CaF2 (Fm-3m) | optB86b-vdW | longitudinal sound velocity: 6.61 km/s | speed of sound (shear): 3.59 km/s | Debye temperature TD: 497 K [experimental value: longitudinal speed of sound 6.68 km/s (fluorite), transverse speed of sound 3.62 km/s (fluorite, isotropic polycrystalline average), Debye temperature 470 K (calorimetric, Debye fit near T = 0.3 theta)]
FeGa3 (P42/mnm) | r2SCAN0 | Debye temperature TD: 462 K [experimental value: Debye temperature 382 K (single crystal, calorimetric, T^3 term of heat capacity below 3 K)]
Tl2SnS3 (C2/m) | optB88-vdW | a: 23.150 Å | cell length b: 3.910 Å | lattice constant c: 7.444 Å | unit-cell angle β: 93.47 °
chalcopyrite magnesium silicon diphosphide | DFT (PBEsol) | volume: 20.7 Å³/atom [experimental value: volume 20.65 Å³/atom (diffraction)]
YCd4O(BO3)3 (Cm) | revPBE+D3 | a: 7.971 Å | cell length b: 15.837 Å | lattice constant c: 3.501 Å | unit-cell angle β: 99.86 °
zirconium silicon sulfide (P4/nmm) | rev-vdW-DF2 | formation energy: -1.32 eV/atom
defect chalcopyrite cadmium indium telluride | revTPSS | a: 6.317 Å | lattice constant c: 12.508 Å [experimental value: a = 6.205, c = 12.41 Å (defect chalcopyrite, 298 K)]
K2AgIn3Se6 (C2/c) | revPBE+D3 | volume: 29.7 Å³/atom [experimental value: volume 29.69 Å³/atom (293 K, diffraction)]
rock-salt silver monobromide (Fm-3m) | rev-vdW-DF2 | a: 5.763 Å [experimental value: a = 5.77 Å (sodium chloride structure, 298 K)]
1T-stannic selenide (P-3m1) | optB88-vdW | formation energy: -0.34 eV/atom [experimental value: formation enthalpy -0.41919 eV/atom]
antifluorite dilithium sulfide | PBE0 | volume: 15.2 Å³/atom [experimental value: volume 15.62 Å³/atom (diffraction)]
ZnTe (F-43m) | r2SCAN+D3 | c33: 73.9 GPa | c44: 34.4 GPa | c66: 34.4 GPa [experimental value: C44 31.3 GPa (B3, single crystal, 295 K)]
tolbachite (copper dichloride) | rev-vdW-DF2 | a: 6.945 Å | cell length b: 3.300 Å | lattice constant c: 6.669 Å | unit-cell angle β: 121.32 ° [experimental value: a = 6.904, b = 3.3, c = 6.824 Å (298 K, powder X-ray diffraction, on the paper's own axes)]
NaGe3P3 (Pmc2_1), r2SCAN-optimized structure | r2SCANh | theoretical minimum direct energy gap: 2.16 eV
LiFePO4 (Pnma) | r2SCAN+U, with HSE06's ε∞ | static dielectric constant: 8.2
millerite (nickel sulphide) (R3m) | revPBE | formation energy: -0.28 eV/atom [experimental value: formation enthalpy -82 kJ/mol (millerite, 298.15 K)]